| Formula | Space group | Case | measured | Theory | Result |
|---|---|---|---|---|---|
| Tl2Li5 | R-3m | Tl-site Ag (Ag_Tl), sublattice concentration 1/8 | - | r²SCAN | lattice constant a 4.647 Å; lattice constant c 20.24 Å; mean distance from the doped site to its 14 nearest neighbours 3.039 Å; change in volume per atom -1.548 % |
| SnSrGeO5 | C2/c | Sn-site Pb (Pb_Sn), sublattice concentration 1/4 | - | r²SCAN | lattice constant a 6.941 Å; lattice constant b 9.383 Å; lattice constant c 7.344 Å; mean distance from the doped site to its 6 nearest neighbours 2.168 Å; change in volume per atom 1.342 % |
| Y2CuO4 | I4/mmm | - | a = 3.86, c = 11.72 Å (powder, X-ray diffraction) | PBEsol | lattice constant a 3.822 Å; lattice constant c 11.56 Å; density 6.003 g/cm³; mean distance to the nearest neighbour 2.091 Å; mean distance from Y to its 4 nearest neighbours 2.225 Å |
| ordered Sr0.5Ca0.5N2 | C2 | Ca-site Ba (Ba_Ca), doped with 25% barium | - | r²SCAN | lattice constant a 6.599 Å; lattice constant b 4.118 Å; lattice constant c 6.757 Å; mean distance from the doped site to its 10 nearest neighbours 2.779 Å; change in volume per atom 5.835 % |
| Na2AgPbCl6 | R3 | S substituting for Cl (site 2 of 2), 1 in 24 | - | r²SCAN | lattice constant a 6.908 Å; lattice constant c 18.79 Å; mean distance from the doped site to its 4 nearest neighbours 2.696 Å; change in volume per atom -0.381 % |
| WMo2SSe5 | Cm | - | - | r2SCAN+rVV10 | lattice constant a 17.08 Å; lattice constant b 3.287 Å; lattice constant c 6.786 Å; density 7.285 g/cm³; mean distance to the nearest neighbour 2.490 Å; β of the conventional cell 106.2 ° |
| Zn2La3 | I4/mmm | La-site Y (Y_La) (13-fold site), sublattice concentration 1/15 | - | PBEsol | lattice constant a 3.730 Å; lattice constant c 19.12 Å; mean distance from the doped site to its 13 nearest neighbours 3.479 Å; change in volume per atom -0.273 % |
| Ti2HfSiO8 | Cmm2 | Ti-site Fe (Fe_Ti) (site 2 of 2), sublattice concentration 1/4 | - | r²SCAN | lattice constant a 6.409 Å; lattice constant b 6.506 Å; lattice constant c 5.881 Å; mean distance from the doped site to its 6 nearest neighbours 1.932 Å; change in volume per atom -0.300 % |